Simulation summary

## CaSr5 (P4/mmm)
DFT-PBEsol results
cell volume per atom: 49.3 Å³/atom

## MnCrVGe (F-43m)
DFT-r2SCAN results
remark: doubtful
cell volume per atom: 12.4 Å³/atom

## MnPt (P4/mmm), +2% isotropic strain within the (100) plane
DFT-PBEsol results
cell volume per atom: 14.3 Å³/atom
experiment: unstrained MnPt (P4/mmm): volume 14.66 Å³/atom (diffraction)

## Hf2RhHg3 (P4mm)
MS2 results
cell volume per atom: 19.3 Å³/atom

## γ-magnesium hydride (Pbcn), under uniaxial strain of -1.6% in the [010] direction
DFT-HSE06 results
cell volume per atom: 9.7 Å³/atom
experiment: unstrained MgH2 (P42/mnm): volume 10.27 Å³/atom (diffraction)

## C4H7I2NTe2 (Cc), under uniaxial strain of +2.4% in the [001] direction
DFT-PBEsol results
cell volume per atom: 16.8 Å³/atom

## Pd3V2 (I4/mmm), under uniaxial strain of +1.5% in the [110] direction
MEAM (force field) results
cell volume per atom: 14.5 Å³/atom

## Ti2ZrGeO8 (Cm), pressure: 10 GPa
DFT-r2SCAN results
cell volume per atom: 11.4 Å³/atom

## PbSnGe3Si (Cc)
DFT-PBEsol results
remark: doubtful: it relaxed to a cell whose proportions differ from the given one's by over 8%
cell volume per atom: 26.8 Å³/atom

## Ta2Sn2SSe7 (P3m1), -0.8% isotropic strain within the (0001) plane
rev-vdW-DF2 results
cell volume per atom: 23.5 Å³/atom

## LiRu2Nb (Fm-3m)
r2SCAN-L results
cell volume per atom: 14.2 Å³/atom

## Co2PtCu8 (C2/m)
DFT-r2SCAN results
cell volume per atom: 11.9 Å³/atom

## vacancy-ordered double perovskite Cs2SnCl6 (Fm-3m)
AM05 results
cell volume per atom: 33.8 Å³/atom
experiment: volume 30.97 Å³/atom (diffraction)

## TaTiVGe3 (Imm2)
PET-OMat-S (machine-learned potential) results
cell volume per atom: 17.2 Å³/atom

## EuOBr (europium oxybromide) (R-3m)
SevenNet-l3i5 (machine-learned potential) results
cell volume per atom: 24.8 Å³/atom
experiment: EuOBr (P4/nmm): volume 20.57 Å³/atom (diffraction)

## Zn3Cd2S3Te2 (R3m)
DFT-HSE06 results
cell volume per atom: 25.7 Å³/atom

## AgInTeS (I212121), +2% uniaxial strain along [100]
DFT-PBEsol results
cell volume per atom: 28.1 Å³/atom

## B-tantala
WC results
cell volume per atom: 11.8 Å³/atom
experiment: Ta2O5 (Pmmm): volume 12.73 Å³/atom (diffraction)

## WS2 (tungsten disulphide) (P-6m2), pressure: 4.5 GPa
rev-vdW-DF2 results
cell volume per atom: 18.2 Å³/atom
experiment: WS2 (R3m) at ambient pressure: volume 17.74 Å³/atom (diffraction)

## Ga6Ba5 (P-6m2)
DFT-HSE06 results
cell volume per atom: 31.2 Å³/atom

## PtCoFe10 (P-1)
DFT-PBEsol results
cell volume per atom: 11.6 Å³/atom

## CdZnLa4As8 (I-42m), under uniaxial strain of +0.5% in the [100] direction
DFT-r2SCAN results
cell volume per atom: 24.7 Å³/atom

## BaPb2 (Pnma)
PET-OMat-S (machine-learned potential) results
cell volume per atom: 39.5 Å³/atom

## Co6W7 (R-3m), -1.2% isotropic strain within the (10-10) plane
DFT-r2SCAN results
cell volume per atom: 12.8 Å³/atom

## PbSnPd6In4 (C2/m)
PET-OMat-S (machine-learned potential) results
cell volume per atom: 18.9 Å³/atom

## CuPdRh6 (C2)
DFT-r2SCAN results
cell volume per atom: 13.6 Å³/atom

## Ruddlesden-Popper ZrBa2O4, under uniaxial strain of +1% in the [001] direction
DFT (LDA) results
cell volume per atom: 16.2 Å³/atom
experiment: unstrained ZrBa2O4 (I4/mmm): volume 17.16 Å³/atom (diffraction)

## FeSi-type chromium monosilicide, -1.5% isotropic strain within the (110) plane
DFT-PBEsol results
cell volume per atom: 11.5 Å³/atom
experiment: unstrained CrSi (P213): volume 12.33 Å³/atom (diffraction)

## Ca3SrO4 (Pm-3m)
PBEsol+D3 results
cell volume per atom: 14.3 Å³/atom

## Ac2O3 (P-3m1)
DFT-r2SCAN results
cell volume per atom: 18.3 Å³/atom
experiment: volume 18.16 Å³/atom (diffraction)

## InAu2Zr3 (P4/mmm), under uniaxial strain of -1% in the [001] direction
DFT-r2SCAN results
cell volume per atom: 20.3 Å³/atom

## C14H4Br10 (P-1), pressure: 1 GPa
PET-OMat-S+D3(BJ) (machine-learned potential) results
cell volume per atom: 16.2 Å³/atom
experiment: C14H4Br10 (P-1) at ambient pressure: volume 17.65 Å³/atom (273 K, diffraction)